Computed values

Q: What does MACE-MPA-0 (machine-learned potential) give for Ga4Na9 (Cmcm) (+1% biaxial strain in the (001) plane)?
A: The volume is 27.0 Å³ per atom.

Task: estimate the SevenNet-0 (machine-learned potential) result for SnTiBa2O6 (P4/mmm) (-0.75% uniaxial strain along [100]).
Answer: volume 13.8 Å³ per atom

Task: estimate the MACE-MPA-0 (machine-learned potential) result for NiPtCo2Si4 (Pm).
Answer: volume 12.7 Å³ per atom

Task: estimate the PET-OMat-S (machine-learned potential) result for WCuBa2Se6 (I4/m).
Answer: volume 26.6 Å³ per atom

Q: What does PBE give for ZnFe5O8 (F-43m)?
A: The volume is 10.8 Å³ per atom.

Task: estimate the CHGNet 0.3.0 (machine-learned potential) result for MnCoF4 (Cmmm).
Answer: volume 12.9 Å³ per atom

Q: What does rev-vdW-DF2 give for TaCrTe4 (P2/m) (spins alternating (010) planes)?
A: The volume is 26.7 Å³ per atom.

As measured, TiN (Fm-3m) has a volume of 9.49 Å³/atom (diffraction).
Task: estimate the PET-MAD-S 1.6 (machine-learned potential) result for titanium mononitride.
Answer: volume 9.5 Å³ per atom

Q: What does r2SCAN give for InB4N5 (R3m)?
A: The volume is 7.6 Å³ per atom.

Task: estimate the MACE-MPA-0 (machine-learned potential) result for LiYCu4 (F-43m) (-2.25% uniaxial strain along [110]).
Answer: volume 15.5 Å³ per atom

Q: What does PBEsol give for ordered Hf0.25Zr0.75Se2 (Cmmm)?
A: The volume is 22.9 Å³ per atom.

Task: estimate the GFN1-xTB (tight binding) result for C2Si3 (R3m) (remark: doubtful: it relaxed to a cell whose proportions differ from the given one's by over 8%).
Answer: volume 13.6 Å³ per atom

Experiment gives FeNi (P4/mmm) at ambient pressure a volume of 11.49 Å³/atom (diffraction).
Q: What does LDA give for FeNi (Pm-3m) (at 7.5 GPa)?
A: The volume is 10.3 Å³ per atom.

Task: estimate the LDA result for Sn3S2Te (P-3m1).
Answer: volume 25.4 Å³ per atom

In experiments on PtAl2 (Fm-3m), the volume is 17.20 Å³/atom (diffraction).
Q: What does PBE give for fluorite-type platinum dialuminide?
A: The volume is 17.6 Å³ per atom.

Task: estimate the PBE result for Ti2HfBa3O9 (P4mm) (-2% uniaxial strain along [001]).
Answer: volume 13.6 Å³ per atom